DFT results

[BEEF-vdW] In₂CuAsSe₂ (I-4m2), -1.5% (001) biaxial strain (remark: without LO-TO splitting): highest-frequency Γ mode without LO–TO splitting = 212 1/cm
[PET-MAD-S 1.6 (machine-learned potential)] Al₄GaTi₅ (P4/mmm) (remark: without LO-TO splitting): highest-frequency Γ mode without LO–TO splitting = 332 1/cm
[r²SCAN] Zn₃BeS₂Se₂ (Amm2) (remark: without LO-TO splitting): highest-frequency Γ mode without LO–TO splitting = 481 1/cm
[GGA-PBEsol] LiRb₂AsF₆ (Fm-3m) (remark: without LO-TO splitting): highest-frequency Γ mode without LO–TO splitting = 464 1/cm
[r²SCAN] Ga₂Al₂SrBaO₈ (P-3), +0.5% (0001) biaxial strain (remark: without LO-TO splitting): highest-frequency Γ mode without LO–TO splitting = 909 1/cm
[LDA] AgIr₂Cd₃ (P4/mmm) (remark: without LO-TO splitting): highest-frequency Γ mode without LO–TO splitting = 197 1/cm
[r2SCAN+D3(BJ)] ZnBr2 (P-3m1) (remark: without LO-TO splitting): highest-frequency Γ mode without LO–TO splitting = 198 1/cm
[GGA-PBEsol] Mg₃N₂ (P6₃/mmc), +1% (0001) biaxial strain (remark: without LO-TO splitting): highest-frequency Γ mode without LO–TO splitting = 679 1/cm
[r²SCAN] AlScCu₂S₄ (I-42m) (remark: without LO-TO splitting): highest-frequency Γ mode without LO–TO splitting = 432 1/cm
[PET-OMat-S (machine-learned potential)] Mg5ZrPd3Zn3 (Imm2) (remark: without LO-TO splitting): highest-frequency Γ mode without LO–TO splitting = 266 1/cm
[HSE06+D3(BJ)] Ga₂In₂Se₃Te (Cm), -1% (100) biaxial strain (remark: without LO-TO splitting): highest-frequency Γ mode without LO–TO splitting = 296 1/cm
[GGA-PBEsol] SnCo₄Mn₃ (I4/mmm) (remark: without LO-TO splitting): highest-frequency Γ mode without LO–TO splitting = 292 1/cm
[GGA-PBEsol] wurtzite BP, uniaxial [11-20] strain of +1% (remark: without LO-TO splitting): highest-frequency Γ mode without LO–TO splitting = 803 1/cm [experiment: unstrained BP (zinc blende, F-43m): highest zone-centre phonon = 794 cm⁻¹ (300 K, Raman scattering)]
[HSE] Pd₄W (I4/mmm) (remark: without LO-TO splitting): highest-frequency Γ mode without LO–TO splitting = 208 1/cm
[GGA-PBEsol] W₃FeV₄ (Im-3m) (remark: without LO-TO splitting): highest-frequency Γ mode without LO–TO splitting = 326 1/cm
[PET-MAD-S 1.6 (machine-learned potential)] In₆Ir (P4/mmm), +1.5% (110) biaxial strain (remark: without LO-TO splitting): highest-frequency Γ mode without LO–TO splitting = 165 1/cm
[HISS] TiPd7 (Fm-3m) (remark: without LO-TO splitting): highest-frequency Γ mode without LO–TO splitting = 240 1/cm
[PET-MAD-S 1.6 (machine-learned potential)] AuMoHf₂ (P4/mmm) (remark: without LO-TO splitting): highest-frequency Γ mode without LO–TO splitting = 207 1/cm
[r2SCAN+D3(BJ)] B₂Cl₃I₃ (P-6) (remark: without LO-TO splitting): highest-frequency Γ mode without LO–TO splitting = 928 1/cm
[GGA-PBEsol] Ga₂InPAs₂ (Cm) (remark: without LO-TO splitting): highest-frequency Γ mode without LO–TO splitting = 347 1/cm
[GGA-PBEsol] Cd₂PbSnSeTe₃ (Pm) (remark: without LO-TO splitting): highest-frequency Γ mode without LO–TO splitting = 166 1/cm
[HSE] HfSc₂Mg (P4/mmm) (remark: without LO-TO splitting): highest-frequency Γ mode without LO–TO splitting = 247 1/cm
[GGA-PBEsol] Sn₂Ir₂Mg (P-3m1), -0.75% (11-20) biaxial strain (remark: without LO-TO splitting): highest-frequency Γ mode without LO–TO splitting = 309 1/cm
[PET-OMat-S (machine-learned potential)] ZnPt₆Sc (P4/mmm) (remark: without LO-TO splitting): highest-frequency Γ mode without LO–TO splitting = 242 1/cm